DFT results

DFT (r2SCAN) run on NbMo4SiB2 in I4/mcm, #140 finished: volume per atom = 13 Å³ per atom
DFT (r2SCAN) run on ZrTiGe in P4/nmm, #129, treated as non-magnetic finished: volume per atom = 18 Å³ per atom
DFT-PBE run on hexagonal ZrO in P-62m, #189 finished: volume per atom = 13 Å³ per atom; vs expt.: ZrO (Fm-3m): volume 12.33 Å³/atom (diffraction)
DFT-PBE run on lanarkite-type Pb2MoO5 finished: volume per atom = 19 Å³ per atom; vs expt.: volume 16.98 Å³/atom (diffraction)
r²SCAN+rVV10 run on Ca2MnN2 in I4/mmm, #139 finished: volume per atom = 16 Å³ per atom
DFT (r2SCAN) run on LiAgF3 in Im-3, #204 finished: volume per atom = 11 Å³ per atom
r²SCAN+rVV10 run on KNiBrCl2 in P4/mmm, #123 finished: volume per atom = 23 Å³ per atom
r²SCAN+U run on NaV2F6 in Pc, #7 finished: volume per atom = 13 Å³ per atom
DFT (r2SCAN) run on Cu3Ga4AlO12 in Cm, #8 finished: volume per atom = 10 Å³ per atom
r²SCAN+D4 run on RhOBr in Pmmn, #59 finished: volume per atom = 18 Å³ per atom
DFT (r2SCAN) run on MgMnN2 in I4_1/amd, #141 finished: volume per atom = 9 Å³ per atom
r²SCAN+rVV10 run on BiScO2Cl2 in P4mm, #99 finished: volume per atom = 17 Å³ per atom
r²SCAN+rVV10 run on Ca3Co2O4Br2 in Immm, #71 finished: volume per atom = 16 Å³ per atom
r²SCAN+rVV10 run on PbIBr in I4/m, #87 finished: volume per atom = 44 Å³ per atom
r²SCAN+rVV10 run on GdBrCl in P6_3mc, #186 finished: volume per atom = 28 Å³ per atom
DFT (r2SCAN) run on Cu2MnFeS4 in Pm, #6 finished: volume per atom = 19 Å³ per atom
r²SCAN+rVV10 run on Na3GdH6 in P2_1/c, #14 finished: volume per atom = 15 Å³ per atom
DFT (r2SCAN) run on Na2CdSe2 in Ibam, #72 finished: volume per atom = 26 Å³ per atom
DFT-PBE run on BaCl in Fm-3m, #225 finished: volume per atom = 32 Å³ per atom
DFT (r2SCAN) run on KMn2ScS4 in P-3m1, #164 finished: volume per atom = 22 Å³ per atom
DFT (r2SCAN) run on Ac3Pt4Si in P-6, #174 finished: volume per atom = 26 Å³ per atom
r²SCAN+rVV10 run on half-Heusler HfPtPb finished: volume per atom = 22 Å³ per atom
DFT-PBE run on lacunar spinel GaNb4Se8 finished: volume per atom = 22 Å³ per atom; vs expt.: volume 21.76 Å³/atom (diffraction)
r²SCAN+rVV10 run on HgAu2(CN)4 in C2/m, #12 finished: volume per atom = 17 Å³ per atom
DFT-PBE run on infinite-layer CaFeO2 in P4/mmm, #123 finished: volume per atom = 12 Å³ per atom; vs expt.: volume 12.69 Å³/atom (diffraction)
DFT-PBE run on TiNb2InB4 in P-6m2, #187 finished: volume per atom = 12 Å³ per atom
DFT (r2SCAN) run on NaNbF6 in Fm-3m, #225 finished: volume per atom = 18 Å³ per atom
r²SCAN+U run on Mg3Fe2O5 in Cm, #8 finished: volume per atom = 10 Å³ per atom
DFT-PBE run on HfNi2ZnSb2 in R3m, #160 finished: volume per atom = 19 Å³ per atom
DFT (r2SCAN) run on KAg2VS4 in I-42m, #121 finished: volume per atom = 23 Å³ per atom
r²SCAN+U run on perovskite RbUO3 finished: volume per atom = 16 Å³ per atom; vs expt.: volume 16.15 Å³/atom (diffraction)
r²SCAN+rVV10 run on KGaS2 in I-42d, #122 finished: volume per atom = 25 Å³ per atom